compound; space group; system; method; remark; result; experimental value
magnesium monoxide; P6₃mc, No. 186; using the ZnO cell parameters; SevenNet-l3i5 (machine-learned potential); -; bulk modulus 112 GPa; unstrained MgO (Fm-3m): bulk modulus = 164 GPa
TaGeC2; P3m1; P3m1 order with 12% unlike pairs; DFT-LDA; -; "average DOS within approximately ±0.4 eV of the Fermi level 0.222 states/eV per atom; energy relative to the ordered P63mc structure -140.7 meV atom⁻¹"; -
Mg₂Cd₄Se₃Te₃; P3m1, No. 156; uniaxially strained by -2.4% along [112̄0]; MACE-MPA-0+D3(BJ) (machine-learned potential); -; "strain energy 2.015 meV atom⁻¹; axial stress under uniaxial loading (tensile positive) -0.867 GPa"; -
ordered InSb₀.₅P₀.₅; P4̄m2, No. 115; -; PET-OMAD-S (machine-learned potential); without LO-TO splitting; highest-frequency Γ mode without LO–TO splitting 281 cm-1; -
γ′-TaCo₃; -; -; DFT (PBEsol); without LO-TO splitting; highest-frequency Γ mode without LO–TO splitting 266 cm-1; -
TiSi₂O₆; C2, No. 5; biaxially strained by +1% in the (100) plane, cell otherwise fixed; HSE06 hybrid DFT; -; calculated band-gap energy 6.0 eV; -
TaNbCN; P3m1, No. 156; (0001)-plane biaxial strain: -2.4%; DFT (PBEsol); -; mean atomic volume 10 A^3/atom; -
Ga₂AlInAsBi₃; Cm, No. 8; -; DFT (PBEsol); -; ⟨d⟩ from the Bi site to its 4 NNs 2.767 Å; -
tungsten silicide; P6/mmm, No. 191; -; WC; -; mean atomic volume 14 A^3/atom; WSi2 (I4/mmm): volume = 13.48 Å³/atom (diffraction)
BiSbTe₄; P6̄m2, No. 187; -; DFT (PBEsol); -; mean atomic volume 31 A^3/atom; -
PbZnS₂; Cm, No. 8; (010)-plane biaxial strain: +0.75%; DFT (PBEsol); -; "a 12.97 Å; lattice parameter b 3.733 Å; cell parameter along the c axis 4.033 Å; ρ_calc 5.740 g/cm^3; average distance from each atom to its closest neighbor 2.407 Å; shortest Zn–neighbor distance in the first coordination shell 2.238 Å"; -
W₂Ag; Fmmm, No. 69; ε = +1.5% along [100], all other strain components zero; EAM (force field); -; "strain energy 4.122 meV atom⁻¹; axial stress under uniaxial loading (tensile positive) 5.204 GPa"; -
nickelous oxide; P4₂/mmc, No. 131; uniaxially strained by +2% along [100]; SevenNet-l3i5 (machine-learned potential); -; lowest zone-center optical phonon frequency (negative if imaginary) 114.1 cm-1; -
Mn₂PCl; P3m1, No. 156; -; DFT (PBEsol); not the ground state; net spin moment 1.5 μ_B/atom; -
chromium diantimonide; Pnnm, No. 58; -; DFT (PBEsol); not the ground state; "average DOS within approximately ±0.2 eV of the Fermi level 0.551 states/eV per atom; spin polarization near the Fermi level -93.36 %; max. atomic spin moment m_s 2.007 μB"; ordered moment = 1.94 μB (marcasite/loellingite type, for Cr, 4 K, neutron diffraction)
InBi; F-43m; -; DFT-LDA; doubtful; average DOS within approximately ±0.2 eV of the Fermi level 0.106 states/eV per atom; -
NaLiSe; F4̄3m, No. 216; -; DFT (PBE); -; hole effective mass (harmonic mean over directions) 0.710 m_0; -
RuCoNi; I4mm, No. 107; -; DFT (PBEsol); doubtful; cell parameter along the c axis 10.47 Å; -
WSeTe; -; freestanding sheet; PBE0@PBE; doubtful; conduction band minimum below the vacuum level 3.2 eV; -
A15 Cr₃Ir; -; uniaxially strained by -0.8% along [110]; PET-OMAD-S (machine-learned potential); -; mean atomic volume 12 A^3/atom; unstrained Cr3Ir (Pm-3n): volume = 12.71 Å³/atom (diffraction)
greenockite (cadmium monosulfide); -; -; DFT (PBEsol); -; "ρ_calc 4.832 g/cm^3; average distance from each atom to its closest neighbor 2.525 Å; a 4.130 Å; cell parameter along the c axis 6.721 Å; minimum pair distance r_min around Cd sites 2.525 Å"; density = 4.82 g/cm³ (300 K), a = 4.14, c = 6.72 Å (wurtzite, 298 K)
ordered Rb₀.₅K₀.₅Br₀.₅I₀.₅; P4/mmm, No. 123; (001)-plane biaxial strain: +2.4%; PBE+D3; -; hole effective mass (harmonic mean over directions) 1.556 m_0; -
CdHgBr4; -; sheet; HSE06@PBE; -; ionization potential (IP) 7.7 eV; -
ordered Ga₀.₇₅Al₀.₂₅N; Pm, No. 6; (001)-plane biaxial strain: -2.25%; DFT (PBE); -; "hole effective mass (harmonic mean over directions) 0.562 m_0; strain energy 14.10 meV atom⁻¹; mean in-plane stress (negative in compression) -8.851 GPa"; -
titanium(IV) oxide; Fd3̄m, No. 227; (001)-plane biaxial strain: -2.4%; PBE+U; -; calculated smallest valence-to-conduction band gap at the same k-point 3.510 eV; unstrained TiO2 (anatase, I41/amd): smallest direct gap = 3.5 eV
AgGaSSe; -; freestanding sheet; DFT (PBE); -; average DOS within approximately ±0.2 eV of the Fermi level 0.686 states/eV per atom; -
ordered Sn₀.₈₇₅Si₀.₁₂₅; P3m1, No. 156; (101̄0)-plane biaxial strain: +1.5%; r2SCAN meta-GGA; -; "cell parameter along the c axis 15.12 Å; ρ_calc 5.251 g/cm^3; average distance from each atom to its closest neighbor 2.758 Å; shortest Sn–neighbor distance in the first coordination shell 2.627 Å; distance from tin to the furthest atom in its first coordination sphere 2.895 Å; out-of-plane strain normal to (101̄0) -0.842 %"; -
ordered AlSe₀.₅S₀.₅; P6̄m2, No. 187; (0001)-plane biaxial strain: +1.6%; PBE+D3(BJ); -; "strain energy 4.288 meV atom⁻¹; mean in-plane stress (negative in compression) 1.868 GPa"; -
Mn₃Co₂NiPb₆; Cmmm, No. 65; -; DFT-LDA; -; "spin polarization near the Fermi level -4.96 %; max. atomic spin moment m_s 2.219 μB"; -
Hf₂Nb₂MoC₅; R3̄m, No. 166; -; DFT (PBE); -; formation energy per atom -0.6 eV atom⁻¹; -
ordered Na₀.₅Li₀.₅AlS₂; C222₁, No. 20; -; HSE06@PBE; -; calculated band-gap energy 4.6 eV; -
TiMoN₂; P6̄m2, No. 187; using the HfMoN₂ cell parameters; WC; without LO-TO splitting; highest-frequency Γ mode without LO–TO splitting 549 cm-1; -